DFT results

DFT (PBE) run on monoclinic Hf2V2Si3Ge (Pm), cell parameters taken from Hf2Ti2Si3Ge finished: calculated band gap = 0.00 eV
RPBE run on triclinic Mg4Sn2SiGeN8 (P1) finished: calculated band gap = 1.93 eV
HSE06@PBE run on ordered AlSe0.5S0.5, sheet finished: calculated band gap = 2.87 eV
hybrid DFT (HSE06) run on trigonal ordered Hg0.5Zn0.5Se (P3m1), external pressure of 3 GPa finished: calculated band gap = 0.69 eV
DFT (PBE) run on orthorhombic YSc2In2N5 (Immm), -0.8% (001) biaxial strain finished: calculated band gap = 1.03 eV
PBEsol+D3 run on Janus SnSSe finished: calculated band gap = 0.49 eV [measured: SnSSe (alloy, P-3m1): band gap = 1.59 eV (nanostructure, diffuse reflectance)]
PBE0@PBE run on monoclinic Y2HfSiO7 (Cm), uniaxial [001] strain of +1%, laterally clamped finished: calculated band gap = 7.23 eV
HSE06@PBE run on orthorhombic Na2GeO3 (Cmc2_1), external pressure of 5 GPa finished: calculated band gap = 5.18 eV
PBE0@PBE run on orthorhombic BeCl2 (Ibam), cell parameters taken from BeBr2 finished: calculated band gap = 8.35 eV
HSE06@PBE run on trigonal SrBa2F6 (P-3m1) finished: calculated band gap = 8.87 eV
LAK run on monoclinic CoPd2NiGe4 (Pm) finished: calculated band gap = 0.00 eV
vdW-DF2 run on tetragonal NbP (I4_1md) finished: calculated band gap = 0.00 eV [measured: band gap = 0 eV (non-centrosymmetric tetragonal, metallic, no gap)]
DFT (PBEsol) run on O3-NaScO2 (R-3m) finished: calculated band gap = 4.08 eV
hybrid DFT (HSE06) run on GaAlN2 (P3m1), P3m1 order with 33% unlike pairs finished: calculated band gap = 4.08 eV
DFT (LDA) run on trigonal TaZrN2 (P3m1), external pressure of 6 GPa finished: calculated band gap = 0.00 eV
DFT (r2SCAN) run on anatase-type SnO2 finished: calculated band gap = 2.26 eV [measured: SnO2 (P42/mnm): band gap = 3.59 eV]
DFT (PBE) run on ZnIn2Se2Te2 (C2) finished: calculated band gap = 0.69 eV
hybrid DFT (HSE06) run on In2SeS, sheet finished: calculated band gap = 2.72 eV
DFT (PBEsol) run on tetragonal Hf4CAs4 (I4/mmm) finished: calculated band gap = 0.00 eV
HSEsol run on cubic Ca3VO4 (Pm-3m) finished: calculated band gap = 3.95 eV
DFT (r2SCAN) run on Pb2FeNbO6 (P4/mmm), +1.6% biaxial strain in the (001) plane, other dimensions held finished: calculated band gap = 0.00 eV [measured: unstrained PbFe0.5Nb0.5O3 (perovskite, Cm): band gap = 2.55 eV (powder, UV-Vis spectroscopy)]
rSCAN run on FeGaO2Cl2, sheet finished: calculated band gap = 1.48 eV
DFT (PBEsol) run on orthorhombic Sr2Pb2O3S (Fmm2), +0.8% (001) biaxial strain finished: calculated band gap = 0.40 eV
SCAN run on Mo4S4SeTe3 (P3m1), +1% biaxial strain in the (0001) plane finished: calculated band gap = 0.00 eV